{"compound": "NaSn3", "space_group": "Pm-3m", "method": "AM05", "bulk modulus K [GPa]": 39}
{"compound": "CSiTaZr", "space_group": "P4/mmm", "method": "MACE-MPA-0 (machine-learned potential)", "bulk modulus K [GPa]": 171}
{"compound": "SSnTe", "space_group": "F-43m", "system": "fixed MoSTe cell", "method": "CHGNet 0.3.0 (machine-learned potential)", "bulk modulus K [GPa]": 137}
{"compound": "MoP", "space_group": "I41md", "method": "PET-OMAD-S (machine-learned potential)", "bulk modulus K [GPa]": 220, "experiment": "MoP (WC-type hexagonal, P-6m2): bulk modulus 213 GPa (powder, 300 K, high-pressure synchrotron XRD)"}
{"compound": "TaAs", "space_group": "I41md", "method": "LDA", "bulk modulus K [GPa]": 199}
{"compound": "GaInSe3", "space_group": "R32", "method": "r²SCAN", "bulk modulus K [GPa]": 70}
{"compound": "InGaTe2", "space_group": "R3m", "method": "PET-MAD-S 1.6+D3(BJ) (machine-learned potential)", "bulk modulus K [GPa]": 25}
{"compound": "fluorite-type cobalt disilicide", "method": "PET-OMat-S (machine-learned potential)", "bulk modulus K [GPa]": 178, "experiment": "CoSi2 (Fm-3m): bulk modulus 158 GPa (298 K, 660 Å film on Si(100), from fitted C11 and C12, Brillouin scattering)"}